First-principles data

GeSi7 (R3m), +1% biaxial strain in the (0001) plane by GFN1-xTB (tight binding) → volume 22.6 Å³ per atom
CdZnHf4O10 (Amm2) by PBEsol → volume 13.7 Å³ per atom
Mg2CdZnS4 (R-3m) by PBE → calculated smallest direct gap 1.550 eV
BaO6BrCl (Cc) by PBE+D3 (remark: doubtful) → harmonic average of the effective mass of holes over crystal directions 4.978 m0
PbCd4S4Se (I-4m2) by RPBE (remark: doubtful: it includes the strain energy of another functional's geometry) → formation energy -0.50 eV atom⁻¹
bismuth monoiodide (P63/mmc) by PBE → avg. Fermi velocity vF 4.479 10⁵ m/s
MoReS4 (Pm), +3% biaxial strain in the (001) plane, other dimensions held by PBE+D3(BJ) (remark: doubtful: the average over energy may be far from the value at the Fermi level itself, and can even change the other way) → DOS within ~0.2 eV of EF 0.557 states/eV per atom
BaCuGaP2 (I-4m2), +1% uniaxial strain along [100], other dimensions held by PBEsol → calculated energy gap 0.00 eV
HfGeTi2O8 (P2) by PBEsol → avg. NN distance at the Ge site (6 neighbors) 1.913 Å
cubic PTO by GW (G0W0@LDA) → calculated smallest direct gap 2.821 eV
gallium antimonide by PBEsol → volume 28.6 Å³ per atom
Cd3Ga2SiO8 (Cm) by r²SCAN (remark: doubtful: it includes the strain energy of another functional's geometry) → formation energy -1.73 eV atom⁻¹
PdNi2 (Immm) by PBEsol → calculated density 10.41 g/cm³, mean nearest-neighbour (NN) spacing 2.512 Å, a 2.609 Å, cell length b 3.519 Å, lattice constant c 7.776 Å, avg. NN distance at the Pd site (12 neighbors) 2.572 Å
aluminum nitride, [0001] axis strained uniaxially by +1% by PBEsol → volume 10.5 Å³ per atom; vs experimental value: unstrained AlN (P63mc): volume 10.43 Å³/atom (diffraction)
Ta2W3N5 (Cm), +3% (010) biaxial strain by MACE-MPA-0 (machine-learned potential) → volume 10.7 Å³ per atom
LuPdGe (P63mc) by r²SCAN → DOS within ~0.2 eV of EF 0.619 states/eV per atom
InBN2 (P3m1) by PET-OMAD-S (machine-learned potential) (remark: without LO-TO splitting) → highest phonon wavenumber at q = 0 (without LO–TO splitting) 1132 1/cm
LaBiGa2O6 (R3) by BLYP → volume 13.1 Å³ per atom
TiSi2O6 (C222), +1.2% (100) biaxial strain by PBE (remark: doubtful) → harmonic average of the effective mass of holes over crystal directions 2.063 m0
matlockite (PbFCl) (P4/nmm), -1% (100) biaxial strain by RPBE → calculated smallest direct gap 3.692 eV; vs experimental value: unstrained PbFCl (P4/nmm): optical gap 4.59 eV (single crystal, transmission edge)
MgZn4S5 (R3m), +2% (0001) biaxial strain by LDA → volume 19.8 Å³ per atom
PbP (Fm-3m), at 4 GPa by WC → volume 22.5 Å³ per atom
AgNiPI (R3m) by PBEsol → calculated density 6.759 g/cm³, mean nearest-neighbour (NN) spacing 2.407 Å, a 3.515 Å, lattice constant c 22.35 Å, avg. NN distance at the I site (6 neighbors) 2.891 Å
HfSnS4 (Cmmm) by PBE → volume 23.4 Å³ per atom
YV4Tl8 (I4/mmm) by PBE → volume 22.9 Å³ per atom
scandium(III) chloride (R-3) by r2SCAN+rVV10 → volume 25.5 Å³ per atom; vs experimental value: volume 26.11 Å³/atom (293 K, diffraction)
Y2Bi2Se3Te3 (Cm), -4.5% (100) biaxial strain by MACE-MPA-0+D3(BJ) (machine-learned potential) → strain energy per atom 27.44 meV per atom, direction-averaged in-plane stress σip (positive for tension) -3.325 GPa
ZrSnSSe3 (P3m1) by GW (G0W0@PBE) → calculated smallest direct gap 1.654 eV
Cr2SbTe (P-6m2) by r²SCAN → DOS within ~0.2 eV of EF 0.340 states/eV per atom, avg. Fermi velocity vF 4.718 10⁵ m/s, spin polarization P close to the Fermi level 42.42 %, largest local spin magnetic moment μ_spin 3.211 μB
NaLiTa2O6 (Fm-3m) by MACE-MPA-0+D3(BJ) (machine-learned potential) → GH 101.9 GPa, Hill-averaged Young's modulus 260.3 GPa, elastic modulus C11 429.1 GPa, elastic modulus C12 77.14 GPa, elastic modulus C44 69.56 GPa, Poisson's ratio from the Hill-averaged bulk and shear moduli 0.277
Rb4Ca3CdCl12 (Im-3m), [001] axis strained uniaxially by -0.75% by PET-MAD-S 1.6 (machine-learned potential) → strain energy per atom 0.298 meV per atom, longitudinal stress in uniaxial tension (+) or compression (−) -0.435 GPa
copper aluminum telluride (P3m1), +1% (0001) biaxial strain by PET-MAD-S 1.6+D3(BJ) (machine-learned potential) → volume 27.5 Å³ per atom